Simulation summary

crystal	symmetry	case	method	volume [Å³ per atom]	measured
GaSb-I	-	+3% uniaxial strain along [001]	MACE-MPA-0 (machine-learned potential)	30.1	-
N8Si3Zr3	R3	-	GGA-PBEsol	11.7	-
Si4VW	Cmmm	-	GGA-PBEsol	13.0	-
Bi3SbSeTe5	Cm	-	PET-OMat-S+D3(BJ) (machine-learned potential)	32.5	-
NbPt3S6Se2	P2/m	-3% biaxial strain in the (100) plane	GFN1-xTB (tight binding)	16.8	-
CoFeMnNi	Pmm2	-	MACE-MPA-0 (machine-learned potential)	11.5	-
N8PbSi5	R-3m	+1.5% biaxial strain in the (0001) plane	GGA-PBEsol	9.6	-
cubic Laves phase Ni2Sc	-	-	GGA-PBEsol	13.2	volume 13.72 Å³/atom (diffraction)